Simulation summary

rhombohedral InSc2Se [R3m]; MS1; average volume per atom: 22.7 Å3/atom
Mg4HfSiO8 [P3m1]; GGA-PBEsol; average volume per atom: 11.4 Å3/atom
rhombohedral Pd3Rh2 [R-3m], at 4 GPa; GGA-PBEsol; average volume per atom: 13.9 Å3/atom
tetragonal Mo2Ba2PO5 [P4/mmm]; MS-PBEl; average volume per atom: 14.8 Å3/atom
monoclinic In2Ni3Pd2 [C2/m]; HSE; average volume per atom: 14.4 Å3/atom
rhombohedral Cu2Co3Ti2 [R3m]; EAM (force field); average volume per atom: 13.3 Å3/atom
ZnGd3O [R-3m]; GGA-PBEsol; average volume per atom: 20.9 Å3/atom
trigonal TiNb2SiC4 [P3m1]; vdW-DF3-opt2; average volume per atom: 12.9 Å3/atom
MgHg3S4 [R3m], +2% uniaxial strain along [1-100]; HSE; average volume per atom: 25.3 Å3/atom
tetragonal W2Ba3N6 [I4/mmm]; GGA-PBEsol; average volume per atom: 16.3 Å3/atom
tetragonal FeSc2Mg [P4/mmm], -2% biaxial strain in the (001) plane; HSE; average volume per atom: 18.8 Å3/atom
W2B [I4/mcm], -2.25% uniaxial strain along [001]; r²SCAN; average volume per atom: 12.2 Å3/atom [experiment: unstrained W2B (I4/mcm): volume = 12.26 Å³/atom (diffraction)]
rhombohedral RuCo3Mo3 [R3m], at 8 GPa; MACE-MPA-0 (machine-learned potential); average volume per atom: 13.1 Å3/atom
thiourea (CH4N2S) phase VI [Pnma], at 1.5 GPa; r²SCAN+D3(BJ); average volume per atom: 9.5 Å3/atom
tetragonal Pt3OsY2Si4 [P-4m2]; GGA-PBEsol; average volume per atom: 16.7 Å3/atom
rhombohedral Si3Nb2C2N3 [R3m], at 16 GPa; r²SCAN; average volume per atom: 8.6 Å3/atom
orthorhombic Ti4Zr2GeAs2 [Amm2]; GGA-PBEsol; average volume per atom: 17.2 Å3/atom
MgCa [Pm-3m]; MACE-MPA-0 (machine-learned potential); average volume per atom: 31.2 Å3/atom
KAg3CdC6N6 [P312]; GGA-PBEsol (remark: doubtful: it relaxed to a cell whose proportions differ from the given one's by over 8%); average volume per atom: 19.5 Å3/atom
rhombohedral RbBrCl2 [R-3m], -1% biaxial strain in the (0001) plane; r²SCAN; average volume per atom: 30.0 Å3/atom
tetragonal BiIn [P4/nmm]; r²SCAN (remark: doubtful: it relaxed to a cell whose proportions differ from the given one's by over 8%); average volume per atom: 31.5 Å3/atom [experiment: volume = 29.88 Å³/atom (diffraction)]
CuAu-ordered InCuS2; MS2; average volume per atom: 21.3 Å3/atom [experiment: InCuS2 (I-42d): volume = 21.22 Å³/atom (diffraction)]
α-PbO2-type GeO2 [Pbcn], -1% biaxial strain in the (010) plane; r²SCAN; average volume per atom: 9.1 Å3/atom [experiment: unstrained GeO2 (P42/mnm): volume = 9.22 Å³/atom (diffraction)]
monoclinic La3AsS3 [P21/m]; SOGGA; average volume per atom: 27.6 Å3/atom
cubic Mo3Ti [Fm-3m], at 5 GPa; r²SCAN; average volume per atom: 15.2 Å3/atom
orthorhombic Sn6CuLa2 [Amm2], +1% biaxial strain in the (001) plane; GGA-PBEsol; average volume per atom: 26.4 Å3/atom
rhombohedral Cu3SrBa2As3 [R32], R32 order with 42% unlike pairs; PET-OMat-S (machine-learned potential); average volume per atom: 24.8 Å3/atom
tetragonal Mg4CsSbP2 [P4/mmm]; MACE-MPA-0+D3(BJ) (machine-learned potential); average volume per atom: 26.7 Å3/atom
tetragonal Au2Nb3 [I4/mmm], -3% uniaxial strain along [001]; r²SCAN; average volume per atom: 17.5 Å3/atom [experiment: unstrained Au2Nb3 (I4/mmm): volume = 17.34 Å³/atom (diffraction)]
orthorhombic Pb6S2SeTe3 [Pmmm], -1.5% biaxial strain in the (001) plane; HSE; average volume per atom: 30.7 Å3/atom
orthorhombic La4GeSi3 [Pmm2]; HSE; average volume per atom: 26.0 Å3/atom
Ti2Fe3Al [P4/mmm], +2% uniaxial strain along [001]; GGA-PBEsol; average volume per atom: 12.3 Å3/atom